DFT results

BeGaAsTe (Pmn21) by r²SCAN => density 5.15 g/cm³, energy above competing phases 11 meV/atom, cohesive energy 3.39 eV/atom
Fe2CoPt (P4/mmm) by r²SCAN+rVV10 => volume 12.6 Å³/atom
Cs2Sn5Xe3S10 (P-1) by r²SCAN => formation energy -0.58 eV/atom
In2TiBr6 (I4/m) by r²SCAN+rVV10 => density 4.76 g/cm³, energy above competing phases 11 meV/atom, cohesive energy 3.22 eV/atom
AlTa3WTe4 (Ima2), spin polarization neglected by r²SCAN+rVV10 => formation energy -0.33 eV/atom
PaTe3 (P21/m) by rev-vdW-DF2 => volume 31.8 Å³/atom
defect pyrochlore potassium tantalate by HSE06 => computed least direct gap 5.11 eV; vs experiment: KTaO3 (Pm-3m): smallest direct gap 4.15 eV (295 K, spectroscopic ellipsometry)
Y2CuSi3 (Pmm2) by r²SCAN => volume 18.7 Å³/atom
Gd2Ga3Ge (P-6m2) by r²SCAN => formation energy -0.73 eV/atom
Tl2Ca2SnS4 (P-3m1) by r²SCAN+rVV10 => volume 25.9 Å³/atom
Be3H4F2 (C2) by HSE06 => formation energy -1.14 eV/atom
YThMo2N6 (Imm2) by r²SCAN => density 8.17 g/cm³, energy above competing phases 63 meV/atom, cohesive energy 6.13 eV/atom, states at Fermi level 0.17 per eV per atom
Sr4Rh3 (I-43d) by r²SCAN => density 5.81 g/cm³, energy above competing phases 246 meV/atom, cohesive energy 3.34 eV/atom, states at Fermi level 1.06 per eV per atom
MgZnB2O5 (P-1) by HSE06 => computed least direct gap 6.47 eV
Os3Al2Ge3 (P-1) by r²SCAN => formation energy -0.23 eV/atom
LaZrN2I (Cmcm) by r²SCAN+rVV10 => formation energy -1.70 eV/atom
CsCoFeSe3 (Ama2) by r²SCAN linear response => magnon bandwidth by linear response 223 meV, Curie-Weiss temperature by linear response -1061 K, magnon speed by linear response 59.5 km/s
Na2HgSnS4 (I-42m) by r²SCAN => volume 26.9 Å³/atom
MnSbO4 (P21/c) by r²SCAN+U => volume 11.0 Å³/atom
Sr2NiFeO6 (Fm-3m) by r²SCAN => volume 11.0 Å³/atom
boron trichloride (P63/m), spin polarization neglected by r²SCAN+rVV10 => density 1.96 g/cm³, cohesive energy 3.73 eV/atom; vs experiment: BCl3 (hexagonal, P63): density 1.8 g/cm³ (calculated from crystal structure)
Ni3O4 (Fd-3m) by PET-OMat, harmonic (on a structure that the potential relaxed and DFT didn't) => lowest optical phonon at Γ (negative if imaginary) by a learned potential 99 cm⁻¹, highest phonon at Γ without the LO shift by a learned potential 556 cm⁻¹, lowest phonon among the waves that double the cell (negative if imaginary) by a learned potential 61 cm⁻¹, most imaginary phonon (negative, or 0 if there is none) by a learned potential 0 cm⁻¹, top of the phonon spectrum by a learned potential 566 cm⁻¹, mean phonon frequency by a learned potential 306 cm⁻¹
L10 CrPt by PBE => density 14.01 g/cm³, cohesive energy 4.90 eV/atom
VIrPt2 (P4/mmm), spin polarization neglected by r²SCAN => formation energy -0.42 eV/atom
Eu(OH)2I (P21/m) by r²SCAN+rVV10 (remark: the magnetic order is undecided) => largest atomic moment 6.17 μB, magnetisation 0.81 T, size of the spin polarisation at Fermi level 77 %, lead of parallel spins over the best other order 1 meV per magnetic atom
Ce2Al9C8 (R3m) by r²SCAN => formation energy -0.30 eV/atom
LiVCl3 (P-31m) by r²SCAN+U => density 2.68 g/cm³, energy above competing phases 33 meV/atom
RuSeS (P213) by HSE06 => computed band gap 1.44 eV
Be4SiB4 (Cc) by PBE => formation energy 0.02 eV/atom
Na14Cd2O9 (P-3) by r²SCAN => net magnetic moment 0.00 μB/atom
tin dichloride difluoride (I4/mmm) by r²SCAN+rVV10, harmonic => lowest optical phonon at Γ (negative if imaginary) by r2SCAN 80 cm⁻¹, highest phonon at Γ without the LO shift by r2SCAN 472 cm⁻¹, lowest phonon among the waves that double the cell (negative if imaginary) by r2SCAN -61 cm⁻¹, most imaginary phonon (negative, or 0 if there is none) by r2SCAN -61 cm⁻¹, top of the phonon spectrum by r2SCAN 552 cm⁻¹
cubic iron(III) fluoride (Pm-3m) by PBE => volume 14.7 Å³/atom; vs experiment: FeF3 (R-3c): volume 12.98 Å³/atom (diffraction)